Computed values

The (101̄0) facet of AuCu₂Sn₃ intermetallic (P3̄m1, #164) (t_film = 3.6 Å) was studied in HSE06 hybrid DFT, where its density of states within about 0.2 eV of the Fermi level equals 0.399 states/eV per atom.
The (110) facet of KSrBr₃ (potassium strontium bromide) (Cmcm, #63) (t_film = 12.6 Å) was studied in WC, where its electron affinity equals 2.5 eV.
A La dopant on a Ca site in Sr₅Ca₂ intermetallic (C2/m, #12) (1-in-8 replacement) was studied in DFT (PBEsol), where its density of states within about 0.4 eV of the Fermi level equals 1.436 states/eV per atom.
Within optB88-vdW, LaPdSn intermetallic (Pnma, #62) (remark: doubtful: it includes the strain energy of another functional's geometry) is found to have an energy of formation of -0.9 eV/atom.
The (100) surface of NpAs2 (P4/nmm) (7.8 Å film) was studied in DFT-LDA, where its net moment equals 1.0 μB/atom.
As measured, bulk CeSi2 (I41/amd) has a band gap of 0 eV (a metal, no gap). Within DFT (PBEsol), the cerium disilicide(110) surface (I4₁/amd, #141) (t_film = 7.1 Å) is found to have a theoretical band gap of 0.0 eV.
Within HISS, Ni2ZnSn4 (C2/m) is found to have a density of states within about 0.4 eV of the Fermi level of 0.272 states/eV per atom.
Within TM, B substituting for N in Ba2IrAgN (P4/mmm) (1 in 6) is found to have a density of states within about 0.4 eV of the Fermi level of 0.399 states/eV per atom.